Simulation summary

Formula & Space group & System & Method & Mean atomic volume [Å³/atom] & experiment \\
\hline
La$_{2}$S$_{2}$Te & Immm & - & SCAN+rVV10 & 36 & - \\
Zr$_{2}$Pd & Fmmm & - & EAM (force field) & 21 & Zr2Pd (I4/mmm): volume 19.87 Å³/atom (diffraction) \\
GaAlBP$_{3}$ & P3m1 & under 4 GPa & DFT-LDA & 17 & - \\
KCuTe & P63/mmc & - & DFT (PBEsol) & 28 & volume 28.57 Å³/atom (diffraction) \\
hcp Au & - & - & WC & 17 & volume 17.77 Å³/atom (diffraction) \\
NaAg$_{3}$Sr$_{2}$S$_{4}$ & Cm & - & r2SCAN meta-GGA & 23 & - \\
BaAg2SiTe3Se & Cm & - & r2SCAN meta-GGA & 31 & - \\
Zn$_{2}$SnGeSb$_{4}$ & I$\bar{4}$ & - & PBEsol0 & 29 & - \\